DFT results

compound  space group  method  remark  formation energy from the elements [eV atom⁻¹]  experimental value
Zr2Cu4SiGe3  Amm2  r²SCAN+SOC  -  -0.37  -
Sr4CdHgP2As2  Pm  HSE06  -  -0.94  -
ZrSn2Se6  R-3  mBEEF  doubtful: it includes the strain energy of another functional's geometry  -0.59  -
KNa₃S₂  P4̄m2  r²SCAN+D4  doubtful: it includes the strain energy of another functional's geometry  -1.25  -
Sb₂TlO₄F  C2/m  SevenNet-0 (machine-learned potential)  -  -1.25  -
Y₂CuGa  Fm3̄m  HSE06  -  -0.51  -
BaSr₃Mg₂AsP₃  Cm  WC  doubtful: it includes the strain energy of another functional's geometry  -1.05  -
VSe2  P63mc  r²SCAN+D3(BJ)  doubtful  -0.83  -
Ga₅N₂Sb₃  Imm2  PBEsol  -  -0.08  -
NbW2RuC4  Cmm2  HSE06  -  -0.12  -
Al₇P₆Sb  R3m  SevenNet-l3i5 (machine-learned potential)  -  -0.54  -
Rh₂CuAl  P4/mmm  RPA@r²SCAN  -  -0.52  -
ScAgSn  P6₃mc  PBEsol  -  -0.54  -
magnesium tetraphosphide  P2₁/c  PBEsol  -  -0.32  -
LaAlSi2  P-3m1  SCAN  doubtful: it includes the strain energy of another functional's geometry  -0.55  -
Y₃IrPd₂Al₃  P6̄2m  PET-OMat-S (machine-learned potential)  -  -0.91  -
cubic caesium silver bismuth chloride  -  PET-OMAD-S (machine-learned potential)  -  -1.39  -
HfZrBi  I4/mmm  TM  -  -0.26  -
Cu₂Zn₃O₅  R3m  r2SCAN  -  -1.15  -
V2W2O11  R-3m  r²SCAN+D3(BJ)  -  -2.23  -
Pt₂GeSi  Fm3̄m  MACE-MPA-0 (machine-learned potential)  -  -0.15  -
Ag2CdGeS2Te2  C2  PET-MAD-S 1.6 (machine-learned potential)  -  -0.32  -
W2NbSi6  Fmmm  r²SCAN+SOC  -  -0.34  -
Ce₄Mn₄SiGe₃  I4mm  HSE06  -  0.07  -
Rb₂MnI₄  I4/mmm  r²SCAN+rVV10  doubtful: it includes the strain energy of another functional's geometry  -1.54  -
RhAl₃  Pm3̄n  TPSS  -  -0.58  -
Ga₂AlInP₄  Amm2  MACE-MPA-0 (machine-learned potential)  -  -0.40  -
Tl₂SBr₃Cl₃  Fmm2  PET-OMAD-S (machine-learned potential)  -  -0.55  -
SnGe2Si5  I-42m  PBEsol  -  0.06  -
TaPd  P4/nmm  PBEsol  -  -0.38  -
chalcopyrite copper indium disulfide  -  PBEsol  -  -0.51  formation enthalpy = -222 kJ/mol (give or take 0.034, from 902 to 1,110 K, by Knudsen-cell mass spectrometry)
Mo₄S₃Se₂Te₃  P3m1  SCAN+rVV10  -  -0.60  -